We ran PET-MAD-S 1.6 (machine-learned potential) on Ge2N2O (space group Cmc2_1) and found that its atomic volume is 13.7 Å^3/atom. In experiments on it, the volume is 13.68 Å³/atom (diffraction).
When AsNO (space group Cc) (on the lattice of PNO) is calculated with mTASK, the mh* (harmonic average over directions) is 1.683 m_e.
We ran HSE06 on cesium potassium indium bromide (CsK2InBr4) (space group I4/mmm) (at 1 GPa) and found that its me* is 0.47 m_e.
We ran PBEsol on intermetallic Hf4Ru3Zn (space group P4/mmm) (on the lattice of Hf4Fe3Zn) and found that its elastic constant C33 is 347.6 GPa, its elastic constant C44 is 109.8 GPa, its Poisson's ratio (Voigt–Reuss–Hill average) is 0.307, its speed of sound (longitudinal, polycrystalline) is 5.245 km/s, its S-wave velocity of the polycrystalline material is 2.766 km/s and its Debye temperature from elastic constants is 369.3 K.
When ordered Sn0.75Ge0.25O2 (space group C222) is calculated with mBJ, the calculated lowest direct bandgap is 3.314 eV.
When MgBeGe2P4 (space group I-4) is calculated with MS0, the mh* (harmonic average over directions) is 0.357 m_e.
We ran rVV10 on C18H4F4N4S4 (space group P-1) and found that its atomic volume is 12.0 Å^3/atom. Measurements on it find a volume of 12.15 Å³/atom (93 K, diffraction).
We ran r²SCAN+D3(BJ) on C10H2I2O2S2 (space group P2_1/c) (at 6 GPa) and found that its longest O–X distance (X = first-shell neighbor) is 1.229 angstrom and its relative volume change is -21.07 %.
When HgAsP (space group C2) is calculated with PBEsol, the lattice parameter a is 6.994 angstrom, the length of lattice vector b is 5.534 angstrom, the cell parameter along the c axis is 6.856 angstrom, the calculated density is 7.920 g/cm^3, the ⟨dNN⟩ is 2.481 angstrom and the conventional unit-cell parameter β is 104.4 °.
When CrTi3C2N2 (space group P3m1) is calculated with HISS+SOC, the calculated bandgap energy is 0.00 eV.
We ran r²SCAN+D3(BJ) on alpha-N (space group Pa-3) (at 1 GPa) (remark: doubtful: the pseudopotential, basis or grid may have caused an error) and found that its me* is 1.41 m_e.
When magnesium mercury zinc selenide (MgHg2Zn3Se6) (space group Pmm2) is calculated with Hartree-Fock, the calculated bandgap energy is 7.76 eV.
We ran HSE06 on Ba3SrNb2O9 (space group P-3m1) (+1.2% uniaxial strain along [11-20]) and found that its calculated bandgap energy is 4.41 eV.
When PbZnTe2 (space group R-3m) (at 1.5 GPa) is calculated with r2SCAN, the density of states within about 0.2 eV of the Fermi energy is 0.123 states/eV per atom.
We ran r2SCAN on PbCrF6 (space group I4/m) and found that its calculated density is 4.310 g/cm^3, its ⟨dNN⟩ is 1.896 angstrom, its lattice parameter a is 5.816 angstrom, its cell parameter along the c axis is 8.503 angstrom and its mean bond length between the Cr site and its 6 nearest neighbours is 1.828 angstrom.
We ran PBEsol on In2Al3P5 (space group R3m) (+2% biaxial strain in the (0001) plane, other dimensions held) and found that its ⟨dNN⟩ is 2.431 angstrom, its smallest first-neighbour distance of phosphorus is 2.371 angstrom and its longest P–X distance (X = first-shell neighbor) is 2.569 angstrom.
We ran mBJ on magnesium zinc oxide (Mg2ZnO3) (space group I4/mmm) (+1% biaxial strain in the (100) plane) and found that its me* is 0.38 m_e.
When Ge6Si3C (space group R3m) is calculated with vdW-DF3-opt1, the density of states within about 0.2 eV of the Fermi energy is 0.058 states/eV per atom.
We ran vdW-DF-C09 on intermetallic CaLaZn (space group I4mm) (-1.6% uniaxial strain along [100]) and found that its atomic volume is 28.3 Å^3/atom.
We ran PET-OMAD-S (machine-learned potential) on ruthenium germanide (RuGe) (space group C2/m) (+2% uniaxial strain along [001]) and found that its atomic volume is 14.9 Å^3/atom.
When intermetallic FeCoPdNi (space group P2/m) (+0.5% biaxial strain in the (001) plane) is calculated with WC, the density of states within about 0.2 eV of the Fermi energy is 0.925 states/eV per atom, the average Fermi velocity is 3.178 10⁵ m/s, the near-EF spin polarization is -68.50 %, the largest atomic spin magnetic moment is 2.909 μB, the energy relative to the unstrained structure is 0.886 meV atom⁻¹ and the mean in-plane stress (negative in compression) is 2.212 GPa.
When ordered PbCdS1.5Te0.5 (space group P4mm) is calculated with r2SCAN (remark: doubtful: the gap is so narrow that the bands may be inverted), the mh* (harmonic average over directions) is 0.151 m_e.
When barium silver hafnium selenide (BaAg2HfSe4) (space group I222) is calculated with PET-OMAD-S (machine-learned potential), the atomic volume is 26.9 Å^3/atom.
When HfSnS2Te2 (space group Imma) (-1.2% biaxial strain in the (001) plane) is calculated with r2SCAN, the density of states within about 0.4 eV of the Fermi energy is 0.263 states/eV per atom, the energy relative to the unstrained structure is 1.513 meV atom⁻¹ and the mean in-plane stress (negative in compression) is -0.682 GPa.
We ran r²SCAN+SOC on α-YSF (space group P4/nmm) and found that its calculated lowest direct bandgap is 1.616 eV.
When intermetallic Sc2OsNi (space group P4/mmm) is calculated with HSE06 (remark: doubtful), the density of states within about 0.2 eV of the Fermi energy is 0.287 states/eV per atom.
We ran SOGGA11 on scandium iron germanide (ScFeGe) (space group I4/mmm) (no spin) and found that its atomic volume is 17.1 Å^3/atom.
We ran r2SCAN on scandium aluminum carbide (Sc5Al3C) (space group P6_3/mcm) and found that its calculated density is 2.986 g/cm^3, its ⟨dNN⟩ is 2.629 angstrom, its lattice parameter a is 8.332 angstrom, its cell parameter along the c axis is 5.877 angstrom and its d_avg (Sc site to first-shell neighbours) is 2.740 angstrom.
We ran HSE06 on B7NP6 (space group I-4m2) (+1.5% biaxial strain in the (001) plane) and found that its calculated bandgap energy is 1.36 eV.
When In5GaN2As4 (space group Cm) is calculated with PBEsol, the heat of formation is 0.05 eV atom⁻¹.
We ran PET-MAD-S 1.6 (machine-learned potential) on lithium silver indium selenide (LiAgIn2Se4) (space group I-4) (-1% biaxial strain in the (100) plane) and found that its atomic volume is 26.9 Å^3/atom.
We ran PET-OMat-S+D3(BJ) (machine-learned potential) on TiHf2S5Se (space group Cm) and found that its wavenumber of the lowest-lying optical phonon at the Brillouin zone centre (negative if imaginary) is -59.70 cm^-1.